DFT results

Calculations on Fe3Ir6GeSi2 (space group P-3m1) (on the lattice of Fe3Co6GeSi2) with DFT-PBEsol yield an average DOS within approximately ±0.4 eV of the Fermi level of 0.876 states/eV per atom, a degree of spin polarisation around E_F of -42.14 % and a maximum local spin moment of 2.381 μB.
With DFT (LDA), we obtain for MnFe2Pt4Pd5 (space group Pmmm) (on the lattice of MnFe2Pt4Ni5) an average DOS within approximately ±0.4 eV of the Fermi level of 0.996 states/eV per atom, a degree of spin polarisation around E_F of -17.56 % and a maximum local spin moment of 3.328 μB.
Calculations on RbYCr2O6 (space group P4/mmm) (spins alternating (001) planes) with DFT-PBE yield an average DOS within approximately ±0.4 eV of the Fermi level of 0.565 states/eV per atom, a maximum local spin moment of 1.459 μB and an energy referenced to the state obtained from a ferromagnetic (FM) initial guess of 92.56 meV per Cr atom.
With DFT (r2SCAN), we obtain for Ti2V4TaNbSi8 (space group Amm2) (remark: doubtful: it relaxed to a cell whose proportions differ from the given one's by over 8%) an average DOS within approximately ±0.4 eV of the Fermi level of 0.585 states/eV per atom.
With GFN1-xTB (tight binding), we obtain for NbW2MoSe8 (space group Imm2) an average DOS within approximately ±0.4 eV of the Fermi level of 0.317 states/eV per atom.
Calculations on Ni6GeSi5 (space group Pmm2) (-3.6% biaxial strain in the (001) plane, other dimensions held) with DFT-PBEsol yield an average DOS within approximately ±0.4 eV of the Fermi level of 0.263 states/eV per atom and an average in-plane normal stress (+ tensile, − compressive) of -16.98 GPa.
Calculations on TiRe3S4Te4 (space group R3m) with DFT (LDA) yield an average DOS within approximately ±0.4 eV of the Fermi level of 0.492 states/eV per atom.
Calculations on Ni4B3 (space group C2/c) with DFT (r2SCAN) yield an average DOS within approximately ±0.4 eV of the Fermi level of 0.398 states/eV per atom.
Calculations on AuCu5Sn6 (space group P-3m1) (uniaxial [0001] strain of +1.5%) with AM05 yield an average DOS within approximately ±0.4 eV of the Fermi level of 0.321 states/eV per atom, an E(ε) − E(0) of 1.855 meV atom⁻¹ and a stress along the uniaxial loading direction (positive for tension) of 1.938 GPa.
With DFT-PBEsol, we obtain for CrVO4-type ferric orthophosphate an average DOS within approximately ±0.4 eV of the Fermi level of 0.270 states/eV per atom, a degree of spin polarisation around E_F of -11.91 % and a maximum local spin moment of 3.897 μB. Experimentally, FePO4 (Pnma) has an ordered moment of 4.15 μB (for Fe, at 2 K, by neutron diffraction, on a powder).
With rev-vdW-DF2, we obtain for hP12-WB2 (space group P63/mmc) (-0.8% biaxial strain in the (10-10) plane) an average DOS within approximately ±0.4 eV of the Fermi level of 0.267 states/eV per atom.
With DFT (r2SCAN), we obtain for Nb2CN (space group Pm) ((100)-plane biaxial strain: -3%, cell clamped out of plane) an average DOS within approximately ±0.4 eV of the Fermi level of 0.344 states/eV per atom, an E(ε) − E(0) of 47.35 meV atom⁻¹ and an average in-plane normal stress (+ tensile, − compressive) of -24.59 GPa.
With DFT-PBEsol, we obtain for PdAuCu2Sn2 (space group Cmmm) (remark: doubtful) an average DOS within approximately ±0.4 eV of the Fermi level of 0.337 states/eV per atom.
With DFT-PBE, we obtain for LaAl2B (space group P6_222) (uniaxial [11-20] strain of -1%) an average DOS within approximately ±0.4 eV of the Fermi level of 0.482 states/eV per atom, an E(ε) − E(0) of 0.630 meV atom⁻¹ and a stress along the uniaxial loading direction (positive for tension) of -1.015 GPa.
Calculations on Os4AlGaO8 (space group F-43m) (using the Fe4AlGaO8 cell parameters) with DFT-PBEsol yield an average DOS within approximately ±0.4 eV of the Fermi level of 0.649 states/eV per atom.
Calculations on zeta phase FeZn13 (biaxial ε_∥ = -0.8%, (001) plane) with DFT-PBE yield an average DOS within approximately ±0.4 eV of the Fermi level of 0.283 states/eV per atom.
With DFT-PBEsol, we obtain for Pt4Ga7Al (space group Amm2) an average DOS within approximately ±0.4 eV of the Fermi level of 0.394 states/eV per atom.
Calculations on Nb6AlSiC4 (space group P-6m2) with DFT-PBE yield an average DOS within approximately ±0.4 eV of the Fermi level of 0.389 states/eV per atom.
Calculations on CoNi3Si8 (space group Cmmm) (uniaxial [001] strain of -1.5%) with vdW-DF yield an average DOS within approximately ±0.4 eV of the Fermi level of 0.216 states/eV per atom.
Calculations on tungsten(VI) sulfide (space group P6/mmm) with DFT-PBE yield an average DOS within approximately ±0.4 eV of the Fermi level of 0.543 states/eV per atom.
Calculations on W2CoPtP2 (space group Pmn2_1) ((001)-plane biaxial strain: -1.5%, cell clamped out of plane) with vdW-DF yield an average DOS within approximately ±0.4 eV of the Fermi level of 0.608 states/eV per atom.
With DFT-PBE, we obtain for Hf2CN (space group Cm) an average DOS within approximately ±0.4 eV of the Fermi level of 0.341 states/eV per atom and a relative energy E_rel (reference: C2/m ordering) of -4.304 meV atom⁻¹.
Calculations on klockmannite CuSe (space group P63/mmc) (at 6 GPa) with DFT-PBEsol yield an average DOS within approximately ±0.4 eV of the Fermi level of 0.301 states/eV per atom.
Calculations on Ti2W2AlC3 (space group P3m1) (+1.5% biaxial strain in the (0001) plane) with DFT-PBE yield an average DOS within approximately ±0.4 eV of the Fermi level of 0.308 states/eV per atom, an E(ε) − E(0) of 7.683 meV atom⁻¹ and an average in-plane normal stress (+ tensile, − compressive) of 6.718 GPa.